Simulation summary

| compound | symmetry | case | measured | functional | theoretical energy gap [eV] |
|---|---|---|---|---|---|
| Ge2 Si1 | I-4m2 | - | - | DFT (r2SCAN) | 0.72 |
| Ba3 O9 Ta1 Ti2 | P4/mmm | under 6 GPa | - | DFT (r2SCAN) | 0.00 |
| orthorhombic La$_{2}$TiO$_{5}$ | - | +0.8% uniaxial strain parallel to [100] | - | DFT (PBEsol) | 3.40 |
| Ge1 Mo1 Si1 Zr1 | Pmmm | - | - | TPSS | 0.00 |
| Al1 In1 O3 | R3c | (0001) plane strained biaxially by +2.25% | - | rSCAN | 2.82 |
| Ni3Sn4 | C2/m | -1.5% uniaxial strain along [001] | unstrained Ni3Sn4 (C2/m): band gap 0 eV (metallic, no gap) | DFT (PBEsol) | 0.00 |
| Mo3 N6 Nb2 Ti1 | P3m1 | - | - | DFT (PBE) | 0.00 |
| cubic zinc telluride | - | +3.6% (001) biaxial strain, out-of-plane dimension fixed | unstrained ZnTe (F-43m): band gap 2.26 eV | PBEsol+D3 | 0.60 |